First-principles data

formula	symmetry	case	method	remark	theoretical Eg [eV]	measured
LuNiC2	Amm2, orthorhombic	-	GGA-PBE	-	0.00	-
rock-salt ZnO	Fm-3m	-	GW (G₀W₀@PBE)	-	2.30	ZnO (P63mc): band gap = 3.2 eV (300 K)
CaIn2	P6_3/mmc, hexagonal	-	r²SCAN	-	0.00	-
D022 VAl3	I4/mmm	-2.4% uniaxial strain along [110]	GGA-PBEsol	-	0.00	-
ordered Sn0.25Si0.75C	P-43m, cubic	-	HSE06@PBE	-	2.53	-
TiSi3C4	P-4m2	+2% biaxial strain in the (001) plane	HSEsol	-	1.85	-
Ta2NbN3	R32, rhombohedral	-	r2SCAN+rVV10	-	0.00	-
cubic RbZnF3	-	same cell size and shape as KZnF3	HSE06@PBE	-	6.48	-
ordered Ge0.75Si0.25	P-4m2, tetragonal	-	GGA-PBEsol	-	0.22	-
VFe2In	Fm-3m, cubic	same cell size and shape as VFe2Al	DFT-LDA	-	0.00	-
InGaP2	P3m1	+2.4% uniaxial strain along [0001]	HSE06@PBE	-	1.31	InGaP2 (phase not stated): band gap = 1.83 eV (p-type layer in tandem cell)
rock-salt LiCl	Fm-3m, cubic	-	HSE06@PBE	-	7.88	band gap = 9.4 eV
RuMo	P-3m1, trigonal	same cell size and shape as RuIr	r²SCAN	-	0.00	unstrained Mo0.5Ru0.5 (alloy): band gap = 0 eV (a metal, no gap)
Sr3SnTe4	Pm-3m, cubic	-	PBE0	-	1.39	-
B1 CaO	-	-	PBE0	-	6.47	band gap = 6.9 eV (direct, from optical data)
NbN	P6_3mc, hexagonal	-	GGA-PBE	-	0.00	NbN (Fm-3m): band gap = 0 eV (a metal, no gap)
hcp Mg	P6_3/mmc, hexagonal	(0001) in-plane biaxial strain of +1.5%	r²SCAN	-	0.00	unstrained Mg (hex, P63/mmc): band gap = 0 eV (a metal, no gap)
WTiN	R3m, rhombohedral	-	DFT-LDA	-	0.00	-
ordered InP0.75As0.25	I-42m, tetragonal	-	HSEsol	-	1.07	-
BaFCl	P4/nmm, tetragonal	same cell size and shape as SrFCl	DFT-LDA	-	4.53	-
fluorite-type SrCl2	Fm-3m, cubic	at 1 gigapascals	GW (G₀W₀@LDA)	-	7.79	SrCl2 (Fm-3m) at ambient pressure: band gap = 7.5 eV
rock-salt SrS	-	-	GGA-PBEsol	doubtful	2.33	band gap = 4.1 eV (298 K)
fluorite-type BaF2	-	-	GW (G₀W₀@PBE)	-	9.70	band gap = 10.6 eV
zinc-blende InP	-	-1.5% [001] uniaxial strain	HSE	-	1.45	unstrained InP (F-43m): band gap = 1.34 eV (298 K)